Computed values

At the MACE-MPA-0 (machine-learned potential) level, K2RbCsO4 (space group C2, #5) shows a cell volume per atom of 23.2 A^3/atom.

According to CHGNet 0.3.0 (machine-learned potential), La2Ru2GeSi (space group P4mm) (at 4 GPa) has a cell volume per atom of 20.7 A^3/atom.

At the MS1 level, CrTa3 (space group P4/mmm, #123) (biaxial ε∥ = +2%, (100) plane) shows a cell volume per atom of 16.4 A^3/atom.

At the GGA-PBEsol level, yttrium orthotantalate (space group I-4m2, #119) shows a cell volume per atom of 14.6 A^3/atom. As measured, YTaO4 (P2/c) has a volume of 12.22 Å³/atom (diffraction).

At the HSE06+D3(BJ) level, Mo2Ti2S5Se3 (space group P3m1, #156) shows a cell volume per atom of 18.2 A^3/atom.

According to rVV10, cubic Laves phase Cr2Zr has a cell volume per atom of 15.3 A^3/atom. In experiments on it, the volume is 15.65 Å³/atom (diffraction).

At the DFT-LDA level, CoLaBN (space group P4/nmm, #129) shows a cell volume per atom of 12.2 A^3/atom.

At the r²SCAN+D4 level, Zn6S5Te (space group Cm, #8) (+1% uniaxial deformation along [010]) shows a cell volume per atom of 20.8 A^3/atom.

At the PET-OMAD-S (machine-learned potential) level, AlV3Nb2 (space group R-3m, #166) (biaxial ε∥ = -1.2%, (11-20) plane) shows a cell volume per atom of 14.7 A^3/atom.

According to HSE12s, Ga2Mo2LaC (space group P4/mmm, #123) has a cell volume per atom of 17.1 A^3/atom.

According to PET-OMat-S+D3(BJ) (machine-learned potential), MgHgTe2 (space group P-4m2) (+0.5% biaxial strain in the (001) plane) has a cell volume per atom of 34.1 A^3/atom.

According to r²SCAN+D3(BJ), TaRb2CsTe4 (space group I-42m, #121) has a cell volume per atom of 43.7 A^3/atom.

According to GGA-PBEsol, BiAsTe3 (space group P21/m, #11) has a cell volume per atom of 31.9 A^3/atom.

According to SevenNet-l3i5 (machine-learned potential), Pb3SeTe2 (space group Immm, #71) (biaxial ε∥ = +1%, (001) plane) has a cell volume per atom of 34.0 A^3/atom.

According to vdW-DF-cx, B2 VRu (space group Pm-3m) has a cell volume per atom of 13.3 A^3/atom. As measured, it has a volume of 13.37 Å³/atom (diffraction).

According to r²SCAN+rVV10, alpha-platinic oxide (space group P63mc, #186) (biaxial ε∥ = +2%, (0001) plane) has a cell volume per atom of 11.8 A^3/atom.